DFT results

Crystal	Space group	Theory	Result	measured
Zn3InSe3S	P4/mmm	DFT (PBEsol)	bulk modulus B 80 GPa	-
HfSiO<sub>4</sub>	Pmn2<sub>1</sub>	MACE-MPA-0+D3(BJ) (machine-learned potential)	atomic volume 10.1 Å³/atom	HfSiO4 (I41/amd): volume = 10.73 Å³/atom (diffraction)